{"formula": "Mo4Rh8CoNi3", "sg": "Cm", "xc": "r2SCAN", "volume [Å³/atom]": 13.3}
{"formula": "Hf2ZrTiSe8", "sg": "P2", "xc": "r2SCAN+D3(BJ)", "volume [Å³/atom]": 24.4}
{"formula": "Mg2AuAl", "sg": "Fmmm", "xc": "PBEsol", "remark": "doubtful: it relaxed to a cell whose proportions differ from the given one's by over 8%", "volume [Å³/atom]": 17.7}
{"formula": "Sc2CS", "sg": "R-3m", "xc": "PET-OMat-S (machine-learned potential)", "volume [Å³/atom]": 15.3}
{"formula": "NbMoW6", "sg": "Pmmm", "xc": "PET-OMat-S (machine-learned potential)", "volume [Å³/atom]": 16.3}
{"formula": "TaV2 Laves phase", "sg": "Fd-3m", "xc": "PBEsol", "volume [Å³/atom]": 14.6, "lab value": "volume = 15.29 Å³/atom (diffraction)"}
{"formula": "ScTi3", "sg": "Pmmn", "xc": "r2SCAN", "volume [Å³/atom]": 18.8}
{"formula": "TaNbSn", "sg": "I4mm", "xc": "SevenNet-l3i5 (machine-learned potential)", "volume [Å³/atom]": 19.4}
{"formula": "IrPt8", "sg": "I4/mmm", "xc": "optB88-vdW", "volume [Å³/atom]": 15.6}
{"formula": "TiNb2Ru3", "sg": "P-3m1", "xc": "PBEsol", "volume [Å³/atom]": 15.0}
{"formula": "BaRhCu2", "sg": "R-3m", "xc": "PET-OMAD-S (machine-learned potential)", "volume [Å³/atom]": 20.9}
{"formula": "In3AlSbP2As", "sg": "Ima2", "xc": "PET-OMAD-S+D3(BJ) (machine-learned potential)", "volume [Å³/atom]": 26.0}
{"formula": "AuAg4Sn", "sg": "P-1", "xc": "PET-MAD-S 1.6 (machine-learned potential)", "volume [Å³/atom]": 18.5}
{"formula": "MoRh6Sn", "sg": "P4/mmm", "xc": "PBEsol", "volume [Å³/atom]": 14.4}
{"formula": "HfH2S2", "sg": "C2/m", "xc": "r2SCAN+D3(BJ)", "volume [Å³/atom]": 18.9}
{"formula": "SrCu", "sg": "R-3m", "xc": "r2SCAN", "volume [Å³/atom]": 31.3}
{"formula": "Li2SrGeS4", "sg": "I-42m", "xc": "PET-OMAD-S (machine-learned potential)", "volume [Å³/atom]": 20.4, "lab value": "volume = 20.73 Å³/atom (293 K, diffraction)"}
{"formula": "Hf8Ti4Os3Ru", "sg": "I4/mmm", "xc": "r2SCAN", "volume [Å³/atom]": 18.4}
{"formula": "Sn4Hf3ZrS12", "sg": "Pm", "xc": "PET-OMAD-S (machine-learned potential)", "volume [Å³/atom]": 22.9}
{"formula": "Cr2Hf2C3", "sg": "C2/m", "xc": "PBEsol", "volume [Å³/atom]": 11.3}
{"formula": "VMn2As", "sg": "Fm-3m", "xc": "PET-OMat-S (machine-learned potential)", "volume [Å³/atom]": 11.7}
{"formula": "Sr8Si3GeO16", "sg": "P1", "xc": "SevenNet-0+D3(BJ) (machine-learned potential)", "volume [Å³/atom]": 14.3}
{"formula": "InAl4As4Sb", "sg": "Cm", "xc": "PBEsol", "volume [Å³/atom]": 25.2}
{"formula": "RbKMgSnTe4", "sg": "I222", "xc": "HSE06", "volume [Å³/atom]": 36.2}